formula	space group	functional	cell volume per atom [Å3/atom]	measured
pyrope garnet Mg3Al2Si3O12	-	optB86b-vdW	9.5	volume = 9.39 Å³/atom (293 K, diffraction)
TiAu2	I4/mmm	B3LYP	17.9	volume = 16.74 Å³/atom (diffraction)